Simulation summary

* tantalum nitride (TaN) (#194), (10-10) surface plane, film 5.1 angstroms in thickness: AM05 work function Φ 3.26 eV [experiment: TaN (phase not stated): work function = 4.3 eV (film, approximate, gate metal)]
* AgP2BiS6, Si substituting for P (site 1 of 2) in a sheet, 1 in 6: PBEsol work function Φ 6.10 eV
* BaNi2As2 (C2/m), (001) surface, 3.9 Å film: PBE work function Φ 4.32 eV
* titanium monoxide (TiO) (#187), (11-20) surface plane, film 5.6 angstroms in thickness: PBEsol work function Φ 3.81 eV [experiment: TiO (phase not stated): work function = 4.7 eV (photoemission spectroscopy)]
* zirconium silicon sulfide (ZrSiS) (#129), (100) surface plane, film 5.3 angstroms in thickness: HSE06 work function Φ 4.26 eV
* NaNbS2(10-10) surface (#194), film 14.8 angstroms in thickness: PBE work function Φ 4.17 eV
* rock-salt YS (Fm-3m), (001) surface, 8.3 Å film: PBE+SOC work function Φ 2.39 eV
* vanadium diselenide (VSe2) (#164), atomically thin sheet, 4L: r²SCAN (remark: not the ground state; doubtful) work function Φ 5.07 eV [experiment: VSe2 (P-3m1): work function = 5 eV (film, 1 layer, 300 K, synchrotron photoemission)]
* fcc palladium(110) surface, film 21.9 angstroms in thickness: PBEsol work function Φ 4.92 eV [experiment: work function = 5.2 eV (single crystal, (110) face, photoemission)]
* D019 WCo3(0001) surface (#194), film 6.1 angstroms in thickness: AM05 work function Φ 4.80 eV
* AlCu(001) surface (#59), film 15.5 angstroms in thickness: PBE work function Φ 4.19 eV
* barium pernitride (BaN2) (#15), (010) surface plane, film 8.7 angstroms in thickness: r²SCAN work function Φ 1.63 eV
* Cu2HfP2 (P-3m1), (0001) surface, 6.1 Å film: LDA (remark: doubtful) work function Φ 4.50 eV
* 4H-germanium(0001) surface, 19.7 Å film with H-terminated surfaces: LDA work function Φ 4.34 eV
* marcasite iron ditelluride(001) surface (#58), film 11.5 angstroms in thickness: r²SCAN (remark: doubtful) work function Φ 4.89 eV
* α-ThSi2-type strontium disilicide(110) surface, film 7.9 angstroms in thickness: PBE work function Φ 3.34 eV
* Fe2CoPd (P4/mmm), (110) surface, 3.9 Å film: PBE work function Φ 4.59 eV
* CaCoNiP2(100) surface (#119), film 3.8 angstroms in thickness: PBEsol work function Φ 3.94 eV
* Al (Fm-3m), (001) surface, 16.1 Å film: PBE work function Φ 4.27 eV [experiment: work function = 4.41 eV (fcc, (001) face)]
* titanium ditelluride (TiTe2) (#160), atomically thin sheet, 4L: r²SCAN (remark: doubtful) work function Φ 5.23 eV [experiment: TiTe2 (1T-CdI2 type, P-3m1): work function = 5.5 eV ((001) face, very-low-energy electron diffraction)]
* MnSiSb2(11-20) surface (#156), film 6.0 angstroms in thickness: LDA work function Φ 4.95 eV
* β-ZrSi (Cmcm), (010) surface, 14.8 Å film: PBE work function Φ 3.18 eV
* AuPdSn2(11-20) surface (#164), film 6.3 angstroms in thickness: PBEsol work function Φ 4.23 eV
* PdCoO2 delafossite(11-20) surface, film 8.6 angstroms in thickness: PBEsol work function Φ 4.67 eV [experiment: PdCoO2 (R-3m): work function = 7.8 eV (single crystal, (0001) face, scanning tunnelling microscopy)]
* HfSeTe, neutral antisite Te on the Se sublattice in a sheet, 36-atom simulation cell: RPBE work function Φ 4.60 eV
* NbWTe4 (#8), atomically thin sheet, 4L: PBE+D3(BJ) work function Φ 4.91 eV
* rock-salt InP (Fm-3m), (110) surface, 7.7 Å film: PBEsol work function Φ 4.81 eV [experiment: InP (F-43m): work function = 4.65 eV ((110) face)]
* ScNbGa2, thin (110)-oriented layer, ≈8 Å thick, Nb → Ta substitution at the outermost Nb sites: optB88-vdW work function Φ 3.97 eV
* CsCl-type nickel monoaluminide(110) surface, film 8.2 angstroms in thickness: PBE work function Φ 4.73 eV [experiment: work function = 4.81 eV (CsCl structure (B2), (110) face, photoemission low-energy cutoff)]
* MoGeSi (I4mm), (110) surface, 7.0 Å film: PBEsol work function Φ 4.31 eV
* FeNiTe2(11-20) surface (#164), film 3.9 angstroms in thickness: PBEsol (remark: doubtful) work function Φ 4.30 eV
* Hf3Sb(0001) surface (#194), film 5.1 angstroms in thickness: PBE work function Φ 4.01 eV